{"compound": "Zr2SnSe6", "space_group": "P-31m, no. 162", "method": "HSE06+D3(BJ)", "calculated energy band gap [eV]": 0.46}
{"compound": "SnPt3S8", "space_group": "C2/m, no. 12", "system": "biaxial ε∥ = +2.4%, (100) plane", "method": "rev-vdW-DF2", "calculated energy band gap [eV]": 0.20}
{"compound": "ordered CdSe0.75Te0.25", "space_group": "Cm, no. 8", "system": "biaxial ε∥ = +2.4%, (100) plane", "method": "vdW-DF-cx", "calculated energy band gap [eV]": 0.48}
{"compound": "XeF2", "space_group": "I4/mmm, no. 139", "method": "HSE06+D3", "calculated energy band gap [eV]": 4.78}
{"compound": "Ti3Ga", "space_group": "Cmcm, no. 63", "method": "r²SCAN", "calculated energy band gap [eV]": 0.00}
{"compound": "WC-type NbN", "system": "shear strain of +4.5% between the [0001] and [11-20] directions", "expt.": "unstrained NbN (Fm-3m): band gap 0 eV (a metal, no gap)", "method": "HSE", "calculated energy band gap [eV]": 0.00}
{"compound": "Li4UO5", "space_group": "I4/m, no. 87", "method": "M08-SO", "calculated energy band gap [eV]": 7.99}
{"compound": "Li2MnGeSe4", "space_group": "I-42m, no. 121", "system": "120-degree spiral spin configuration", "method": "GGA-PBEsol", "calculated energy band gap [eV]": 0.75}
{"compound": "Ba2WO5", "space_group": "Pnma, no. 62", "system": "biaxial ε∥ = +1.5%, (001) plane", "expt.": "unstrained Ba2WO5 (Pnma): band gap 3.9 eV (powder, UV-vis diffuse reflectance)", "method": "HSE", "calculated energy band gap [eV]": 4.30}
{"compound": "Cs2BaTe2", "space_group": "Ibam, no. 72", "method": "HSE", "calculated energy band gap [eV]": 2.65}
{"compound": "AgAuN2O6", "space_group": "P2, no. 3", "system": "P = 8 GPa", "method": "sX-LDA", "calculated energy band gap [eV]": 2.66}
{"compound": "CaC2", "space_group": "I4/mmm, no. 139", "method": "GW (G0W0@LDA)", "calculated energy band gap [eV]": 3.09}